Computed values

Be<sub>10</sub>O<sub>7</sub>N<sub>2</sub> (R3m) by DD-RSH-CAM -> calculated minimum direct energy gap less the fundamental gap with the dielectric-dependent range-separated hybrid DD-RSH-CAM 0.98 eV
ZnGeN<sub>2</sub> (P-4m2), temperature: 300, grain: 20 by HSE06 -> κ<sub>L</sub>,c (300 K, BTE, HSE06) 65.57 W/mK
SiB4O8 (C2) by r2SCAN -> volume per atom 9.1 Å³/atom
Nb<sub>2</sub>MoSe (P4/nmm) by r2SCAN -> net magnetization 0.00 μ_B/atom
Li<sub>4</sub>Ta<sub>4</sub>Co<sub>4</sub>NiGe<sub>5</sub> (I-4) by r2SCAN -> bulk modulus K 159 GPa
Hg2TaNbH2S4 (P-6m2) by r2SCAN+rVV10 -> net magnetization 0.00 μ_B/atom
GdNbO3 (Pca21), (120) surface by r2SCAN -> surface formation energy 1.69 J m-2
Ti3NbN4 (P-3m1) by r2SCAN -> r2SCAN Fermi-surface spread of the superconducting gap Δ<sub>k</sub>, including any spin-orbit correction 54 %, clean-limit λ<sub>L</sub> (r2SCAN, SOC-corrected where applicable) 62 nm, clean-limit coherence length (r2SCAN, with any SOC correction) 100 nm, λ<sub>ep</sub>⟨(ħω)²⟩ in r²SCAN, including any correction for spin–orbit coupling 955 meV², α²F-weighted log-average phonon energy from r2SCAN, including any correction for SOC 34.1 meV
NOF<sub>3</sub> (P6<sub>3</sub>mc) by r2SCAN+rVV10 -> ρ<sub>calc</sub> 2.17 g/cm^3, signed distance to the hull of all other phases (positive above) 7 meV/atom, cohesive energy per atom 2.66 eV per atom
Te<sub>8</sub>S (310) surface (C2) by r2SCAN+rVV10 -> surface formation energy 0.26 J m-2
Ca3Mg6Ge2Si3 (P63/m), (11-22) surface by r2SCAN (remark: may be polar) -> surface formation energy 0.94 J m-2
SmY2Ta3O12 (C2/c) by r2SCAN -> volume per atom 12.5 Å³/atom
RuAsP (Pmn2<sub>1</sub>) by Meep, on r2SCAN with the gap of HSE06 -> wire-grid extinction ratio (ER) at λ = 365 nm 33.8 dB, transmittance of the wire-grid polariser at a wavelength of 365 nm 53 %
Lu<sub>2</sub>Ge<sub>2</sub>O<sub>7</sub> (C2/m) by r2SCAN -> volume per atom 13.6 Å³/atom; vs experimental value: Lu2Ge2O7 (P41212): volume = 12.43 Å³/atom (diffraction)
Li<sub>3</sub>Sc<sub>4</sub>Ni<sub>4</sub>Zn<sub>3</sub>Sb<sub>7</sub> (Imm2), gap: HSE06, wavelength: 193, thickness: 500 by r2SCAN with independent particles and HSE06's gap -> spread in the absorption edge across light polarizations 0.18 eV, absorption coefficient at 193 nm 156.70 per μm, photovoltaic efficiency limit for an absorber thickness of 500 nm 1.5 %, independent-particle electronic dielectric constant 16.97
CdZn<sub>2</sub>I<sub>6</sub> (131) surface (Fdd2) by r2SCAN+rVV10 (remark: perhaps lowered by a distortion) -> surface formation energy 0.22 J m-2
TiTaO4 (Cmm2) by PBEsol -> ΔE<sub>f</sub> -2.93 eV per atom
Ag<sub>2</sub>TaNbO<sub>6</sub> (R3) by HSE06 -> high-frequency dielectric constant 5.31, minimum optical phonon frequency at q = 0 68 cm^-1, ω<sub>max</sub>(Γ) with LO–TO splitting 930 cm^-1
NiPtS<sub>2</sub> (P4<sub>2</sub>/m) by r2SCAN -> volume per atom 15.9 Å³/atom
Ta<sub>2</sub>Se (C2/m) by r2SCAN -> ρ<sub>calc</sub> 13.23 g/cm^3, cohesive energy per atom 6.62 eV per atom, electronic density of states at the Fermi level N(E<sub>F</sub>) 0.377 per eV per atom
InAlSe<sub>3</sub> (Cm) by r2SCAN+rVV10 -> shear modulus 18 GPa, E 45 GPa
YFe<sub>3</sub>CoSb<sub>12</sub> (R-3) by r2SCAN (remark: the magnetic order is undecided) -> net magnetization 0.00 μ_B/atom
Rb<sub>3</sub>LaMo<sub>2</sub>O<sub>8</sub> (P2<sub>1</sub>) by r2SCAN+U -> volume per atom 18.2 Å³/atom
Cs<sub>2</sub>SiTe<sub>3</sub> (11-2) surface (C2/m) by r2SCAN+rVV10 -> surface formation energy 0.23 J m-2